Simulation summary

IrRh2Zn intermetallic (I-4m2), (1 0 0) facet, 5.7 Å film by DFT-r2SCAN → ⟨d_NN⟩ 2.619 angstrom, slab thickness d between the centres of the outermost atoms 4.003 angstrom, shortest nearest-neighbor distance 2.582 angstrom
BaCdOS (P63mc) by HLE16 → mean high-frequency relative permittivity 3.797, n_avg (long-wavelength limit, mean over directions) 1.949, optical birefringence (extraordinary minus ordinary) -0.144
Ir2AlInO8 (iridium aluminum indium oxide) (P-1) by DFT-r2SCAN → volume per atom 10.8 Å³/atom
BaAg2Ga3 intermetallic (P6/mmm) by DFT-HSE06 → computed electronic band gap 0.00 eV
Hf2AgPdCu2 intermetallic (I4/mmm) by DFT-PBEsol → K_0 157 GPa
SnCd4S3Te2 (Cm), neutral vacancy on the cadmium sublattice (site 2 of 4), 30-atom cell, from the pure elements by OFR2 (remark: doubtful: it includes the strain energy of another functional's geometry) → energy of formation 1.03 eV
Ti5Mo3 intermetallic (P4/mmm), (1 1 0) facet, 6.7 Å film by PET-OMAD-S (machine-learned potential) → surface energy per unit area 2.11 J m⁻²
Fe3Co4NiB4 (Amm2) by DFT-PBEsol → mean density of states in a window of roughly ±0.4 eV centred on E_F 0.933 states/eV per atom, spin polarisation in the vicinity of the Fermi level -32.40 %, maximum local spin moment 1.887 μB
HgCd7S7Se (R3m), neutral sulfur interstitial, 48-atom cell by DFT (LDA) → computed gap between the highest occupied and lowest unoccupied levels 0.028 eV
TiMoGe4 (C2/m) by optB88-vdW → mean density of states in a window of roughly ±0.4 eV centred on E_F 0.401 states/eV per atom
HfS3 (hafnium sulfide) (P2_1/m), cobalt-on-hafnium substitution, 1 in 8 by r²SCAN+rVV10 → total spin moment per cell 1 μB, maximum local spin moment 1.577 μB
Zr3HfSb2P2 (11-20) (P3m1), 9.5 Å film by DFT-HSE06 (remark: doubtful: it includes the strain energy of another functional's geometry) → surface energy per unit area 1.67 J m⁻²
WN2 (P6422) by r²SCAN+D3(BJ) → volume per atom 20.6 Å³/atom; vs observed: WN2 (R-3m): volume 13.18 Å³/atom (diffraction)
Ba2AuSe (barium gold selenide) (Cmcm), (1 0 0) facet, 11.3 Å film by HISS (remark: doubtful) → mean density of states in a window of roughly ±0.2 eV centred on E_F 0.452 states/eV per atom
In8Se7S (P3m1), neutral vacancy on the indium sublattice (site 2 of 8), 48-atom cell, from the pure elements by PET-OMat-S+D3(BJ) (machine-learned potential) → energy of formation 2.26 eV
Zr2Fe8SiGe3 (Amm2) by rVV10 → mean density of states in a window of roughly ±0.4 eV centred on E_F 0.904 states/eV per atom, spin polarisation in the vicinity of the Fermi level -3.12 %, maximum local spin moment 0.996 μB
Hg4BeSe3TeS (C2) by DFT-PBEsol → computed electronic band gap 0.00 eV
Sr3Ir4Sn4 intermetallic (I-42m), neutral tin on the strontium site, 33-atom cell by HISS → mean density of states in a window of roughly ±0.4 eV centred on E_F 0.382 states/eV per atom
Mg3ZnSe4 (magnesium zinc selenide) (I-42m) by DFT-PBEsol → C44 24.86 GPa, max. Γ phonon freq. (computed cell) 304.2 cm-1, Voigt-Reuss-Hill Poisson ratio ν_VRH 0.350, longitudinal sound velocity v_l (polycrystalline) 4.468 km/s, polycrystalline shear wave velocity 2.147 km/s, Debye temperature Θ_D from the average sound velocity 245.2 K
NiSn2 (Fm-3m), neutral Ni vacancy, 24-atom cell by DFT-PBEsol (remark: doubtful) → mean density of states in a window of roughly ±0.4 eV centred on E_F 0.390 states/eV per atom
Ca5Ga intermetallic (P4/mmm) by DFT-PBEsol → K_0 23 GPa
WPt2 intermetallic (Immm) by DFT (LDA) → mean density of states in a window of roughly ±0.4 eV centred on E_F 0.510 states/eV per atom
Cu2AgAsSe3S (Cm) by DFT-HSE06 (remark: doubtful: it includes the strain energy of another functional's geometry) → energy of mixing ΔE_mix (reference states: AgCu2AsS4 and AgCu2AsSe4, both in space group I-42m) 1.762 meV/atom
AuMn4C2As (11-20) (P-6m2), 5.9 Å film by DFT-PBEsol → surface energy per unit area 2.03 J m⁻²
YAuOSe (Cmme), H substituting for O, 1 in 8 by DFT-HSE06 → computed largest E_g near the Fermi energy 1.092 eV, computed gap between the highest occupied and lowest unoccupied levels 0.000 eV
CaZnIn5 (P4/mmm), Ga substituting for In (12-fold site), 1 in 20 by PET-OMAD-S (machine-learned potential) → substitution energy E_sub 0.09 eV
Cd3Zn4S7 (cadmium zinc sulfide) (Cm), neutral vacancy on the zinc sublattice (site 2 of 4), 28-atom cell, from the pure elements by DFT-HSE06 (remark: doubtful: it includes the strain energy of another functional's geometry) → energy of formation 5.23 eV
KCuCl2 (potassium copper chloride), slab cut parallel to the (11-20) plane, about 10 Å thick (on the ordered crystal's own axes), with Na for the outermost K by DFT-PBEsol → ionization energy 5.65 eV
NbTe2 (P-6m2), sheet, 2 layers by HSEsol → E_vac − E_F 5.34 eV
TaAs2, (101) film, about 10 Å thick, with Ge for the outermost As by DFT-HSE06 → computed electronic band gap 0.00 eV
Co2Ni intermetallic (I4_1/amd), (0 0 1) facet, 10.3 Å film by DFT-PBEsol → mean density of states in a window of roughly ±0.2 eV centred on E_F 1.162 states/eV per atom, maximum local spin moment 1.910 μB
Ba2ZrTiO6 (barium zirconium titanium oxide) (P4mm), bismuth-on-zirconium substitution, 1 in 4 by DFT-r2SCAN → maximum local spin moment 0.171 μB